Compound & Symmetry & System & Functional & Remark & Volume [Å³ per atom] & experimental value \\
\hline
3C-silicon carbide & No. 216 & - & DFT-PBEsol & - & 10.3 & volume = 10.35 Å³/atom (diffraction) \\
SrNiF$_6$ & No. 166 & at 12 GPa & DFT-r2SCAN & - & 10.7 & SrNiF6 (R-3m) at ambient pressure: volume = 12.02 Å³/atom (diffraction) \\
Sr$_4$PbSe$_5$ & No. 87 & - & DFT-r2SCAN & - & 30.6 & - \\
NiSn & No. 198 & - & HSE12s & - & 15.8 & NiSn (P63/mmc): volume = 18.18 Å³/atom (diffraction) \\
Co2WSi3 & P-4m2 & - & optB86b-vdW & - & 13.6 & - \\
ScNi$_4$Ga & No. 216 & - & SevenNet-0 (machine-learned potential) & - & 12.9 & - \\
V$_2$Pd & No. 129 & at 2 GPa & HSE12s & - & 13.4 & - \\
T2-MgAl$_2$C$_2$ & No. 164 & - & DFT (LDA) & - & 11.1 & volume = 11.49 Å³/atom (298 K, diffraction) \\
Cs2O & Fm-3m & - & DFT-r2SCAN & - & 31.2 & Cs2O (R-3m): volume = 33.10 Å³/atom (diffraction) \\
Fe$_2$Ga$_2$Si & No. 12 & - & DFT-HSE06 & doubtful: the cells may be in different spin or electronic states, so their differences needn't come from the stated change & 12.7 & - \\
Sc$_7$GaN$_8$ & No. 123 & - & DFT-HSE06 & - & 11.1 & - \\
HfO$_2$ (hafnium oxide) & No. 12 & - & DFT (LDA) & - & 14.0 & HfO2 (P21/c): volume = 11.53 Å³/atom (diffraction) \\
Tl$_2$BiOF$_5$ & No. 107 & - & DFT-HSE06 & - & 21.3 & - \\
Ti$_2$RuZn & No. 123 & - & MS1 & - & 14.8 & - \\
InAl5As3Sb3 & P3m1 & -1% biaxial strain in the (11-20) plane & DFT (LDA) & - & 25.8 & - \\
TeO$_3$ (tellurium trioxide) & No. 167 & - & DFT-r2SCAN & - & 11.5 & volume = 11.27 Å³/atom (diffraction) \\
Mg3Zr2 & R-3m & +2% biaxial strain in the (0001) plane & DFT-PBEsol & - & 23.3 & - \\
MgAl2O4 & Cmcm & +0.75% uniaxial strain along [100] & rigid-ion Morse (force field) & - & 8.5 & unstrained MgAl2O4 (Fd-3m): volume = 9.45 Å³/atom (diffraction) \\
HgZnS$_2$ & No. 156 & - & PET-OMAD-S (machine-learned potential) & - & 22.1 & - \\
Ta$_2$ZrMoP$_4$ & No. 156 & - & DFT-r2SCAN & - & 16.1 & - \\
Zn$_3$SSe$_2$ & No. 156 & - & M06-SX & - & 21.6 & - \\
BaAg$_2$ & No. 191 & - & mBEEF & - & 30.7 & BaAg2 (Imma): volume = 28.16 Å³/atom (diffraction) \\
Ga$_2$B$_2$AsBi$_3$ & No. 5 & - & DFT (LDA) & - & 22.5 & - \\
VSnS$_2$Se$_2$ & No. 164 & - & HSE06+D3(BJ) & - & 20.7 & - \\
Ca2CdPd2 & C2/m & - & DFT-PBEsol & - & 22.0 & - \\
In2Ga6Se7S & P3m1 & +0.5% biaxial strain in the (0001) plane & r²SCAN+D3(BJ) & - & 25.6 & - \\
BaAg2SnS4 & I222 & -2.4% uniaxial strain along [010] & DFT-r2SCAN & - & 25.2 & unstrained BaAg2SnS4 (I222): volume = 24.78 Å³/atom (diffraction) \\
Cd$_2$HgSeTe$_2$ & No. 8 & - & DFT-r2SCAN & - & 33.1 & - \\
In$_2$S (indium(I) sulfide) & No. 63 & -1.5% biaxial strain in the (001) plane & DFT-PBEsol & - & 23.3 & - \\
LaAlPAs & No. 160 & - & DFT-HSE06 & - & 29.1 & - \\
SrSi$_2$ (strontium disilicide) & No. 194 & - & OFR2 & - & 22.8 & SrSi2 (P4132): volume = 23.26 Å³/atom (diffraction) \\
Hf$_3$N$_4$ (hafnium(IV) nitride) & No. 62 & - & DFT-PBEsol & - & 11.9 & Hf3N4 (I-43d): volume = 10.75 Å³/atom (diffraction) \\